{"compound": "Ru2Cu", "space_group": "P-3m1", "method": "DFT-LDA", "DOS near E_F (about ±0.4 eV) [states/eV per atom]": 1.025}
{"compound": "alpha-Fe", "method": "RPBE", "DOS near E_F (about ±0.4 eV) [states/eV per atom]": 0.896, "electron spin polarization in an energy window around E_F [%]": 37.86, "maximum local spin moment [μB]": 2.148, "lab value": "ordered moment 2.2 μB (bcc, for Fe, 0 K, neutron diffraction)"}
{"compound": "WReSe4", "space_group": "P-6m2", "method": "r²SCAN+rVV10", "DOS near E_F (about ±0.4 eV) [states/eV per atom]": 0.464}
{"compound": "CoPtPdNi", "space_group": "Pmmm", "method": "DFT (PBEsol)", "DOS near E_F (about ±0.4 eV) [states/eV per atom]": 1.371, "electron spin polarization in an energy window around E_F [%]": -59.00, "maximum local spin moment [μB]": 1.909}
{"compound": "L10 NiFe", "method": "MS2", "DOS near E_F (about ±0.4 eV) [states/eV per atom]": 0.615, "electron spin polarization in an energy window around E_F [%]": -44.09, "maximum local spin moment [μB]": 2.751, "lab value": "Fe0.5Ni0.5 (alloy, Fm-3m): ordered moment 2.54 μB (single crystal, for Fe, 300 K, disordered, neutron scattering)"}
{"compound": "IrCo2Pt", "space_group": "C2/m", "method": "DFT (PBE)", "DOS near E_F (about ±0.4 eV) [states/eV per atom]": 1.192, "electron spin polarization in an energy window around E_F [%]": -36.41, "maximum local spin moment [μB]": 1.879}
{"compound": "FePtB2", "space_group": "Pmc21", "method": "DFT (PBEsol)", "remark": "doubtful", "DOS near E_F (about ±0.4 eV) [states/eV per atom]": 0.416}
{"compound": "Ti2AlN MAX phase", "method": "DFT (PBE)", "DOS near E_F (about ±0.4 eV) [states/eV per atom]": 0.457}
{"compound": "Fe2Co2NiPd", "space_group": "P3m1", "system": "2 + 2 superlattice", "method": "DFT (PBEsol)", "DOS near E_F (about ±0.4 eV) [states/eV per atom]": 1.228, "electron spin polarization in an energy window around E_F [%]": -54.79, "maximum local spin moment [μB]": 2.617}
{"compound": "body-centered tetragonal In", "method": "r2SCAN meta-GGA", "DOS near E_F (about ±0.4 eV) [states/eV per atom]": 0.445, "Drude plasma energy ħω_p averaged over directions [eV]": 10.44, "intraband plasma frequency ω_p (E ∥ ab) [eV]": 10.61, "c-axis unscreened plasma energy [eV]": 10.07, "orientationally averaged ρλ figure of merit [10⁻¹⁶ Ω m²]": 7.377, "in-plane ρ_0 × λ (⊥ c) [10⁻¹⁶ Ω m²]": 7.096, "lab value": "plasma energy 10.9 eV (unrestricted Drude plus two-Lorentz fit)"}
{"compound": "Li2Ag3Au3", "space_group": "P-6m2", "system": "1 + 1 superlattice", "method": "WC", "DOS near E_F (about ±0.4 eV) [states/eV per atom]": 0.255}
{"compound": "HfZrCN", "space_group": "P3m1", "system": "1 + 1 superlattice", "method": "DFT-LDA", "DOS near E_F (about ±0.4 eV) [states/eV per atom]": 0.317}
{"compound": "Hf2ZrSnH8", "space_group": "R-3m", "system": "1 + 1 superlattice", "method": "r2SCAN meta-GGA", "DOS near E_F (about ±0.4 eV) [states/eV per atom]": 0.246}
{"compound": "Sn2SSeTe2", "space_group": "P3m1", "method": "PBE+D3(BJ)", "DOS near E_F (about ±0.4 eV) [states/eV per atom]": 0.422}
{"compound": "HfTiPdZn", "space_group": "P4mm", "system": "1 + 1 superlattice", "method": "DFT (PBEsol)", "DOS near E_F (about ±0.4 eV) [states/eV per atom]": 0.924}
{"compound": "MoWRe6", "space_group": "P-6m2", "system": "1 + 1 superlattice", "method": "MS2", "DOS near E_F (about ±0.4 eV) [states/eV per atom]": 0.964}
{"compound": "LiCuSb", "space_group": "P63mc", "method": "DFT (PBEsol)", "DOS near E_F (about ±0.4 eV) [states/eV per atom]": 0.376}
{"compound": "HfTiSiGe", "space_group": "Pm", "method": "DFT (PBEsol)", "DOS near E_F (about ±0.4 eV) [states/eV per atom]": 0.367}
{"compound": "fluorite-type CoSi2", "space_group": "Fm-3m", "method": "rSCAN", "DOS near E_F (about ±0.4 eV) [states/eV per atom]": 0.329}
{"compound": "MoRe3", "space_group": "P-6m2", "method": "DFT-LDA", "DOS near E_F (about ±0.4 eV) [states/eV per atom]": 1.013}
{"compound": "Cd2MnNiO4", "space_group": "P3m1", "system": "2 + 2 superlattice", "method": "optB88-vdW", "remark": "not the ground state", "DOS near E_F (about ±0.4 eV) [states/eV per atom]": 0.382, "electron spin polarization in an energy window around E_F [%]": -38.27, "maximum local spin moment [μB]": 4.294}
{"compound": "HfScV2Al4Sb4", "space_group": "C222", "system": "1 + 1 superlattice", "method": "r2SCAN meta-GGA", "DOS near E_F (about ±0.4 eV) [states/eV per atom]": 0.475}
{"compound": "Sn2Ge2S3Se4Te", "space_group": "P3m1", "system": "2 + 2 superlattice", "method": "rev-vdW-DF2", "DOS near E_F (about ±0.4 eV) [states/eV per atom]": 0.336}
{"compound": "YNbN2Se", "space_group": "P-6m2", "method": "DFT (PBEsol)", "remark": "doubtful", "DOS near E_F (about ±0.4 eV) [states/eV per atom]": 0.112}
{"compound": "hexagonal FeTe", "method": "DFT (PBEsol)", "DOS near E_F (about ±0.4 eV) [states/eV per atom]": 0.905, "electron spin polarization in an energy window around E_F [%]": -19.41, "maximum local spin moment [μB]": 1.492, "lab value": "FeTe (P4/nmm): ordered moment 2 μB (for Fe)"}
{"compound": "CoNiCu", "space_group": "Imm2", "method": "DFT (PBE)", "DOS near E_F (about ±0.4 eV) [states/eV per atom]": 1.130, "electron spin polarization in an energy window around E_F [%]": -70.62, "maximum local spin moment [μB]": 1.683}
{"compound": "AgCuPdSn", "space_group": "Pm", "method": "DFT (PBE)", "DOS near E_F (about ±0.4 eV) [states/eV per atom]": 0.336}
{"compound": "Pb2GeSn", "space_group": "P3m1", "method": "r2SCAN meta-GGA", "DOS near E_F (about ±0.4 eV) [states/eV per atom]": 0.244}
{"compound": "CrFeC2", "space_group": "P-6m2", "method": "DFT (PBE)", "DOS near E_F (about ±0.4 eV) [states/eV per atom]": 0.699, "electron spin polarization in an energy window around E_F [%]": 9.71}
{"compound": "CoNiTe4", "space_group": "P-3m1", "system": "2 + 2 superlattice", "method": "r2SCAN meta-GGA", "DOS near E_F (about ±0.4 eV) [states/eV per atom]": 0.497}
{"compound": "Sn2Ge2S4Se3Te", "space_group": "P3m1", "system": "2 + 2 superlattice", "method": "DFT-LDA", "DOS near E_F (about ±0.4 eV) [states/eV per atom]": 0.289}
{"compound": "HfZrSeSTe2", "space_group": "Pm", "system": "1 + 1 superlattice", "method": "r2SCAN meta-GGA", "DOS near E_F (about ±0.4 eV) [states/eV per atom]": 0.175}